formula & space group & system & experiment & theory & remark & electron affinity (EA) [eV] \\
\hline
4H-cadmium iodide & - & sheet, 1 monolayer & - & PBEsol+D3(BJ) & - & 3.92 \\
(001)-oriented rutile germania surface & P4$_2$/mnm & 7.3-Å-thick slab & - & PBE & - & 6.60 \\
(11$\bar{2}$0)-oriented B4 magnesium selenide surface & - & 8.4-Å-thick slab & - & PBE & - & 3.76 \\
indium arsenide (InAs) & Pa$\bar{3}$ & (001) face, 3.8-Å-thick slab & InAs (F-43m): electron affinity 4.9 eV & HSE03 & - & 3.44 \\
(10$\bar{1}$0)-oriented wurtzite cadmium selenide surface & - & 7.6-Å-thick slab & CdSe (P63mc): electron affinity 4.95 eV (approximate value) & HSE06@PBE & - & 4.24 \\
Sc$_2$Ge$_2$S$_5$ & P$\bar{3}$m1 & sheet, 2 monolayers & - & HSE06 & - & 4.80 \\
rubidium sulfide (Rb$_2$S) & - & (111) film, ca. 9 Å thick & - & r2SCAN & - & 0.82 \\
(100)-oriented ordered GaAs$_{0.8}$Sb$_{0.2}$ surface & Imm2 & 8.2-Å-thick slab & - & PBE & - & 3.76 \\
Sb$_2$Se$_2$Te & R$\bar{3}$m & sheet, 1 monolayer & - & HSEsol & - & 4.62 \\
(0001)-oriented ilmenite lithium niobate surface & - & 9.4-Å-thick slab & LiNbO3 (R3c): electron affinity 1.5 eV & PBEsol & - & 2.73 \\
(11$\bar{2}$0)-oriented MgCdZnO$_3$ surface & P3m1 & 10.1-Å-thick slab & - & HSE06@PBE & - & 4.32 \\
Sc2O3 & R-3c & (10-11) surface, 4.4 Å film & - & PBEsol & - & 1.99 \\
(010)-oriented Sr$_2$HfO$_4$ surface & Pbam & 15.5-Å-thick slab & - & PBE & - & 1.44 \\
rock-salt SnSe & Fm-3m & (110) surface, 4.2 Å film & SnSe (orthorhombic (GeS-type, Pnma)): electron affinity 4.03 eV ((100) face, photoemission plus optical absorption) & PBEsol & - & 3.66 \\
(100)-oriented HgZn$_2$Se$_3$ surface & Imm2 & 4.1-Å-thick slab & - & PBE+D3(BJ) & - & 3.71 \\
(001)-oriented theta-aluminum oxide surface & - & 21.9-Å-thick slab & Al2O3 (phase not stated): electron affinity 1 eV & PBEsol & - & 3.76 \\
lead(II) sulfide (PbS) & - & (001) film, ca. 12 Å thick & - & rev-vdW-DF2 & - & 3.06 \\
(100)-oriented ordered Sn$_{0.5}$Si$_{0.5}$O$_2$ surface & P$\bar{4}$2$_1$m & 9.1-Å-thick slab & - & PBEsol+D3(BJ) & - & 5.30 \\
(11$\bar{2}$0)-oriented ordered Cd$_{0.75}$Hg$_{0.25}$Se$_{0.25}$Te$_{0.75}$ surface & R3m & 4.5-Å-thick slab & - & PBEsol & - & 3.62 \\
ordered W$_{0.5}$Mo$_{0.5}$STe & Pm & sheet, 1 monolayer & - & optB86b-vdW & doubtful & 5.00 \\
MgZnO2 & P3m1 & (11-20) surface, 9.8 Å film & - & r2SCAN & - & 3.29 \\
(100)-oriented ordered Hf$_{0.5}$Zr$_{0.5}$O$_2$ surface & I$\bar{4}$m2 & 4.0-Å-thick slab & - & HSE06@PBE & - & 2.23 \\
3C-SiC & F-43m & (110) surface, 6.2 Å film, hydrogen-capped & - & HSE06 & - & 2.38 \\
GaAl2As3 & P3m1 & (11-20) surface, 4.0 Å film & - & PBE0@PBE & - & 3.05 \\
BiSb$_3$S$_3$Te$_3$ & Cm & sheet, 2 monolayers & - & PBE+D3(BJ) & doubtful & 5.55 \\
(010)-oriented Ge$_2$N$_2$O surface & Cmc2$_1$ & 8.7-Å-thick slab & - & PBEsol & - & 4.94 \\
low quartz (silica) & - & (0001) face, 9.1-Å-thick slab & SiO2 (phase not stated): electron affinity 0.9 eV & PW91 & - & 4.27 \\
BaSnF4 & P4/nmm & sheet, 2 layers & - & HSE06@PBE & - & 1.96 \\
(100)-oriented ordered Ga$_{0.5}$Al$_{0.5}$N surface & Pmn2$_1$ & 9.5-Å-thick slab & - & HSE06@PBE & - & 3.17 \\
reidite (zirconium silicate) & I4$_1$/a & (001) face, 10.6-Å-thick slab & - & HSE06@PBE & - & 2.62 \\
(001)-oriented KNaTe surface & Pnma & 9.4-Å-thick slab & - & BLYP & - & 0.88 \\
ordered Mo$_{0.5}$W$_{0.5}$S$_2$ & C2/m & sheet, 3 monolayers & - & PBE+D3(BJ) & - & 4.22 \\